HfWO$_5$ (I4mm) (under 3 GPa) was studied in MACE-MPA-0 (machine-learned potential), where its atomic volume equals 19.4 Å³ per atom.
Sc$_4$In$_3$N$_7$ (R3m) was studied in r2SCAN meta-GGA (remark: doubtful: it includes the strain energy of another functional's geometry), where its enthalpy of formation equals -1.23 eV/atom.
ordered NiCl$_{1.5}$Br$_{0.5}$ (C2/m) (+3% (001) biaxial strain) was studied in rev-vdW-DF2 (remark: doubtful), where its electron effective mass m* equals 1.24 mₑ.
Within DFT (PBEsol), Cu$_2$ZnHfSe$_4$ (I$\bar{4}$) (uniaxial [001] strain of -2%) is found to have an atomic volume of 22.3 Å³ per atom.
Within WC, Na$_5$LiS$_6$ (Amm2) (under 1 GPa) is found to have a calculated smallest direct gap of 1.523 eV.
PTaC2 (P3m1) was studied in SevenNet-0 (machine-learned potential) (remark: doubtful: it includes the strain energy of another functional's geometry), where its enthalpy of formation equals 0.34 eV/atom.
ordered TaSi$_{1.5}$Ge$_{1.5}$C (R3m) was studied in DFT-LDA, where its calculated energy band gap equals 0.00 eV.
Within DFT (PBE), ordered YIn$_{0.5}$Ga$_{0.5}$O$_3$ (P$\bar{6}$m2) (lattice parameters set to Sc$_2$InGaO$_6$ values) is found to have a minimum optical phonon frequency ω$_{min}$ at the Γ point (imaginary modes negative) of -49.52 cm-1.
Ni$_2$H (R$\bar{3}$m) was studied in DFT (PBE), where its magnetic moment per atom equals 0.14 Bohr magnetons per atom.
CuScO$_2$ (P$\bar{6}$m2) (under 5 GPa) was studied in rigid-ion Morse (force field), where its atomic volume equals 10.8 Å³ per atom. When CuScO2 (P63/mmc) at ambient pressure is measured, the volume is 12.79 Å³/atom (250 K, diffraction).
BeVCrO$_4$ (P2$_1$/c) was studied in r2SCAN meta-GGA, where its max. atomic spin moment m$_s$ equals 2.880 Bohr magnetons.
Within DFT (PBE), cubic LaGaO$_3$ is found to have a VRH shear modulus G of 101.0 GPa, a Hill Young's modulus E$_H$ of 254.7 GPa, an elastic modulus C$_{11}$ of 304.0 GPa, an elastic modulus C$_{12}$ of 114.1 GPa, an elastic modulus C$_{44}$ of 105.3 GPa and a Poisson's ratio from the Hill-averaged bulk and shear moduli of 0.261.
CsCl-type CaPd (Pm-3m) was studied in RPBE, where its calculated energy band gap equals 0.00 eV.
CuAgAl$_2$Se$_4$ (I$\bar{4}$) was studied in DFT (PBEsol), where its electron effective mass m* equals 0.11 mₑ.
Within PBE+U, NdFe3B4O12 (C2) is found to have a lattice parameter a of 7.591 Å, a lattice constant b of 9.690 Å, a c lattice constant of 6.152 Å and a conventional unit-cell parameter β of 112.5 °.
Within PET-OMAD-S (machine-learned potential), CdAgPO$_4$ (Cmcm) is found to have an atomic volume of 12.4 Å³ per atom.
Within DFT (PBEsol), SrGa$_2$Se$_4$ (Cccm) (+2.4% (010) biaxial strain) is found to have an electron effective mass m* of 0.38 mₑ.
Within CHGNet 0.3.0 (machine-learned potential), B1 PbTe (uniaxial [111] strain of -0.75%) (remark: without LO-TO splitting) is found to have a highest phonon wavenumber at q = 0 (without LO–TO splitting) of 27 cm-1. Experimentally, unstrained PbTe (Fm-3m) has a highest zone-centre phonon of 31.7 cm⁻¹ (a transverse optical mode, at 300 K).
Within DFT (PBE), MgZnNF (P-6m2) is found to have an atomic volume of 12.4 Å³ per atom.
Within PBE0@PBE, SnGeSi2O8 (C2) (+2% biaxial strain in the (010) plane, other dimensions held) is found to have a calculated smallest direct gap of 6.127 eV.
Within DFT (PBE), ScCu$_2$GaO$_4$ (P$\bar{3}$m1) (+1.5% (0001) biaxial strain) is found to have a lattice parameter a of 3.181 Å, a c lattice constant of 11.41 Å, a crystal density of 5.076 g/cm³, a mean nearest-neighbour (NN) spacing of 1.908 Å, a minimum distance from Ga to its nearest neighbors of 2.074 Å and a maximum distance from Ga to its first-shell neighbors of 2.074 Å.
fluorite-type Al$_2$Cu (Fm$\bar{3}$m) (-1.5% (001) biaxial strain) was studied in DFT (PBEsol) (remark: without LO-TO splitting), where its highest phonon wavenumber at q = 0 (without LO–TO splitting) equals 308 cm-1.
Within PBE+U, SrAl$_2$TiO$_6$ (R32) (under 2.5 GPa) is found to have a hole conductivity effective mass (directional harmonic mean) of 1.372 mₑ.
Within MACE-MPA-0 (machine-learned potential), cuprite Cu$_2$O (-1.2% (001) biaxial strain) (remark: without LO-TO splitting) is found to have a highest phonon wavenumber at q = 0 (without LO–TO splitting) of 606 cm-1. As measured, unstrained Cu2O (cuprite, Pn-3m) has a highest zone-centre phonon of 605 cm⁻¹ (single crystal, infrared reflectance with Kramers-Kronig transformation).